First-principles data

Q: What does PET-OMAD-S (machine-learned potential) give for intermetallic ZrPtAl (space group No. 189)?
A: The volume is 17.4 A^3/atom.

Q: What does mTASK give for uranium vanadium molybdenum oxide (UVMoO6) (space group No. 8)?
A: The net magnetization is 0.56 μ_B/atom.

Task: estimate the PET-MAD-S 1.6 (machine-learned potential) result for intermetallic InPd4Bi3 (space group No. 44).
Answer: formation enthalpy -0.34 eV per atom

Task: estimate the r²SCAN result for Ta2Nb2Mn (space group I4/mmm).
Answer: density of states within about 0.4 eV of the Fermi energy 0.836 states/eV per atom

Task: estimate the HSE result for the (100) surface plane of rubidium potassium osmium oxide (RbK2OsO4) (space group No. 119) (15.8 Å thick film).
Answer: conduction band minimum below the vacuum level 3.49 eV

Task: estimate the r²SCAN result for a neutral Cl vacancy (site 1 of 2) in barium zinc chloride (BaZnCl4) (space group No. 60) (24 atoms per supercell).
Answer: calculated widest band gap in the vicinity of the Fermi level 2.629 eV and calculated E_LUMO − E_HOMO 1.282 eV

Task: estimate the r²SCAN result for barium cobalt rhodium germanide (BaCoRhGe2) (space group No. 119).
Answer: cell length a 4.091 Å, cell parameter along the c axis 12.29 Å, crystallographic density D_x 7.176 g/cc, mean distance to the closest neighbouring atom 2.590 Å and closest atom–atom distance 2.378 Å

Q: What does GGA-PBEsol give for KCrS2 (space group P-3m1)?
A: The largest on-site spin moment is 2.737 μ_B.
Measurements on KCrS2 (R-3m) find an ordered moment of 3.04 μB (for Cr, powder neutron diffraction).

Task: estimate the GGA-PBEsol result for a substitutional Cd impurity at the In site (site 1 of 2) in indium tin antimonide (InSnSb) (space group No. 160) (1-in-8 replacement).
Answer: substitution energy 0.07 eV

Q: What does r²SCAN give for germanium carbide (space group No. 136)?
A: The volume is 12.5 A^3/atom.

Task: estimate the r²SCAN result for intermetallic Ti4Rh8Ni3Pd (space group No. 139).
Answer: density of states within about 0.4 eV of the Fermi energy 0.862 states/eV per atom and mixing energy relative to TiRh2Ni and TiRh2Pd in the P4/mmm structure 3.612 meV per atom

Task: estimate the r2SCAN+D3(BJ) result for hafnium tin selenide (Hf2SnSe6) (space group No. 12).
Answer: volume 25.8 A^3/atom

Task: estimate the PBEsol+DMFT result for HfTiSi2 (space group C2).
Answer: calculated electronic band gap 0.00 eV

Task: estimate the HSEsol result for intermetallic PdNi4Cu4(001) (space group No. 139) (3.5 Å thick film) (remark: doubtful: the run may have ended in a false, metastable or unconverged electronic or spin state).
Answer: workfunction 4.72 eV

Q: What does r²SCAN give for a substitutional Te impurity at the Ge site in FeSi-type RuGe (1-in-16 replacement) (remark: doubtful)?
A: The net spin magnetization integrated over the cell is 2 μ_B and the largest on-site spin moment is 0.211 μ_B.

Q: What does r²SCAN give for silver aluminum diselenide (space group No. 84)?
A: The volume is 30.0 A^3/atom.
When AgAlSe2 (I-42d) is measured, the volume is 23.83 Å³/atom (diffraction).